DFT results

With PW91, we obtain for SrYCoO4 [Cmcm] (Amm2 order with 78% unlike pairs) a density of states N(E) averaged over approximately E_F ± 0.4 eV of 0.373 states/eV per atom.
With LDA, we obtain for Fe₅B₂P [I4/mcm, tetragonal] a net magnetization of 0.8 Bohr magnetons per atom. Experiment gives Fe5B2P (I4/mcm) a net moment of 1.07 μB/atom (with about 12% of the phosphorus replaced by boron, at 2 K, by magnetometry, on a single crystal).
Calculations on Sc2GaN3 [I4/mmm] (-3.6% uniaxial strain along [001], other dimensions held) with GGA-PBEsol yield a min. optical phonon freq. at Γ (imag. as negative) of 43.89 1/cm.
Calculations on In₃ScAl₂N₆ [P31m, trigonal] with GGA-PBE yield a theoretical bandgap of 1.3 eV.
Calculations on Zr₄C₃N [R-3m, rhombohedral] (-0.8% biaxial strain parallel to (10-10)) with GGA-PBE yield a V/N of 13 A^3/atom.
With rev-vdW-DF2, we obtain for CrFeCl₄ [Cm, monoclinic] (-2.4% biaxial strain parallel to (001)) a lattice constant a of 6.142 Å, a lattice parameter b of 3.375 Å, a cell parameter along the c axis of 11.80 Å, a ρ of 3.393 g/cm^3, a nearest-neighbor distance averaged over all atoms of 2.403 Å and a minimum first-shell distance around Fe of 2.439 Å.
Calculations on ordered Ge₁.₅Si₁.₅N₄ [P-6, hexagonal] (+2% equibiaxial strain in (0001), other strain components zero) with SevenNet-l3i5 (machine-learned potential) yield a strain energy per atom of 13.18 meV atom⁻¹ and a direction-averaged in-plane stress σ_ip (positive for tension) of 8.742 GPa.
With GGA-PBE, we obtain for calcite-type ScBO₃ [R-3c, rhombohedral] (+1.2% biaxial strain parallel to (0001)) a strain energy per atom of 2.918 meV atom⁻¹ and a direction-averaged in-plane stress σ_ip (positive for tension) of 4.013 GPa.
Calculations on Li₂Cr₂CS [P4mm, tetragonal] with PW91 yield a net magnetization of 0.1 Bohr magnetons per atom.
Calculations on a sheet of Hf2ZrS2Se4 (+0.75% uniaxial strain in its plane, at right angles to a shortest lattice vector) with HSE06@PBE yield an ionisation energy of 6.3 eV.
Calculations on Ga₄TeSeS₂ [P3m1, trigonal] (-2% uniaxial deformation along [1-100]) with PBE+D3(BJ) yield a strain energy per atom of 2.714 meV atom⁻¹ and a uniaxial stress σ (positive in tension) of -1.697 GPa.
With rSCAN, we obtain for WMo₅ [P2/m, monoclinic] (remark: doubtful: it includes the strain energy of another functional's geometry) a ΔE_f of 0.0 eV atom⁻¹.
Calculations on ordered Ga₀.₅Al₀.₅P [R3m, rhombohedral] (-1.2% biaxial strain parallel to (0001)) with CHGNet 0.3.0 (machine-learned potential) yield a strain energy per atom of 1.630 meV atom⁻¹ and a direction-averaged in-plane stress σ_ip (positive for tension) of -0.969 GPa.
Calculations on Sr₂AuCrO₄ [P4/mmm, tetragonal] with revPBE (remark: not the ground state; doubtful: it includes the strain energy of another functional's geometry) yield a ΔE_f of -1.6 eV atom⁻¹.
With LDA, we obtain for W₂MoGeSi₅ [Fmm2, orthorhombic] (remark: doubtful) a density of states N(E) averaged over approximately E_F ± 0.2 eV of 0.095 states/eV per atom.
With GGA-PBEsol, we obtain for NbMoO₅ [Amm2, orthorhombic] (-1.5% uniaxial deformation along [001]) a longest Mo bond length in the first coordination shell of 2.063 Å and a ⟨ε_⊥⟩ of 0.410 %.
With MACE-MPA-0 (machine-learned potential), we obtain for wurtzite AlAs [P63mc] (on the lattice of GaAs) a c44 of 29.26 GPa, an isotropic Poisson ratio (VRH) of 0.316, a polycrystalline longitudinal elastic wave velocity v_l of 5.997 km/s, a speed of sound (shear waves, polycrystal) of 3.111 km/s and a Debye temperature from elastic constants of 360.9 K. Measurements on unstrained AlAs (F-43m) find a Poisson's ratio of 0.27 and a longitudinal speed of sound of 5.7 km/s (approximate, derived from GaAs/AlAs superlattice line frequencies with elastic model, along growth axis, Raman folded acoustic phonons). Measurements on unstrained AlAs (sphalerite, F-43m) find a Debye temperature of 417 K.
With GGA-PBEsol, we obtain for RuRhAl₂ [P4/mmm, tetragonal] a ΔE_f of -0.9 eV atom⁻¹.
With PBE+U, we obtain for NaMn₂BiO₄ [P4/nmm, tetragonal] a lattice constant a of 7.728 Å and a cell parameter along the c axis of 4.390 Å.
With GGA-PBEsol, we obtain for LiNbO₃ [P2₁/c, monoclinic] (-1.5% uniaxial deformation along [010]) a V/N of 12 A^3/atom. As measured, unstrained LiNbO3 (R3c) has a volume of 10.62 Å³/atom (293 K, diffraction).
With GFN1-xTB (tight binding), we obtain for ZrMoS₅ [I4mm, tetragonal] (at p = 2 GPa) a V/N of 32 A^3/atom.
Calculations on LuIn₂GaO₆ [P-6m2, hexagonal] with r²SCAN yield a min. optical phonon freq. at Γ (imag. as negative) of 58.45 1/cm.
With PBE+U, we obtain for LiCrF₄ [I4₁/amd, tetragonal] a net magnetization of 0.5 Bohr magnetons per atom.
Calculations on HfNbAlC [P-3m1, trigonal] (P-3m1 site ordering, fraction of unlike pairs = 0%) with GGA-PBE yield a density of states N(E) averaged over approximately E_F ± 0.4 eV of 0.354 states/eV per atom.